## Fe1 Mn1 V2 [Fm-3m, #225]
r²SCAN results
remark: doubtful
mean atomic volume: 13.2 Å^3/atom

## La3SnC [I4mm]
r²SCAN results
remark: doubtful: it relaxed to a cell whose proportions differ from the given one's by over 8%
mean atomic volume: 30.0 Å^3/atom

## I1 O1 Y1 [R-3m, #166]
r²SCAN+D3(BJ) results
mean atomic volume: 23.5 Å^3/atom

## Hf1 Ru3 Zr2 [P4/mmm, #123]
PBEsol results
mean atomic volume: 16.8 Å^3/atom

## CaZn3O4 [R-3m]
PBEsol results
mean atomic volume: 10.6 Å^3/atom

## Cu1 In1 Ni2 [P4/mmm, #123]
PET-OMat-S (machine-learned potential) results
mean atomic volume: 13.3 Å^3/atom

## B1 Se1 Ta1 [R-3m, #166]
rVV10 results
mean atomic volume: 15.4 Å^3/atom

## As2 Cr1 [C2/m, #12], +4.5% uniaxial strain along [001]
rev-vdW-DF2 results
mean atomic volume: 16.0 Å^3/atom

## Ta3W6Nb2Mo [Immm]
r²SCAN results
mean atomic volume: 16.6 Å^3/atom

## Pd5 Pt1 V2 [I4/mmm, #139]
HSE06 results
remark: not the ground state
mean atomic volume: 14.8 Å^3/atom

## In5 P4 Sb1 [Imm2, #44], -2.4% biaxial strain in the (100) plane
OFR2 results
mean atomic volume: 26.2 Å^3/atom

## Hg1 S1 Te4 Zn4 [R3m, #160]
LDA results
mean atomic volume: 27.3 Å^3/atom

## Mg2Rh3In [Cmmm], -2.25% uniaxial strain along [100]
r²SCAN results
mean atomic volume: 15.2 Å^3/atom

## Al3 As2 P1 [P63mc, #186]
PBEsol results
mean atomic volume: 22.1 Å^3/atom

## Hf2 Si2 Ta1 W1 [P-4m2, #115]
r²SCAN+SOC results
mean atomic volume: 17.2 Å^3/atom

## 3R graphite (C), at 4 GPa
r²SCAN+rVV10 results
mean atomic volume: 8.1 Å^3/atom
lab value: C (R-3m) at ambient pressure: volume 8.74 Å³/atom (diffraction)

## Ag3 Na1 Se4 Ti1 [P-43m, #215]
MS1 results
mean atomic volume: 26.8 Å^3/atom

## RhAsSe [P213]
r²SCAN+D3(BJ) results
mean atomic volume: 17.5 Å^3/atom

## Cd3Zn2S4Te [R3m]
Stillinger-Weber (force field) results
mean atomic volume: 24.4 Å^3/atom

## Bi1 Nb6 Sb1 [Pm-3, #200]
SCAN results
mean atomic volume: 18.9 Å^3/atom

## C4 Si3 Ti1 [P3m1, #156], +2.4% uniaxial strain along [0001]
GFN1-xTB (tight binding) results
mean atomic volume: 11.5 Å^3/atom

## N4 Ta1 V3 [Cmm2, #35]
PBEsol results
mean atomic volume: 9.0 Å^3/atom

## Cu2 In2 Pd2 Ti1 Zr1 [P-4m2, #115]
PBEsol results
mean atomic volume: 16.1 Å^3/atom

## C1 Ge1 Si8 [R3m, #160], +0.5% biaxial strain in the (10-10) plane
r²SCAN results
mean atomic volume: 18.6 Å^3/atom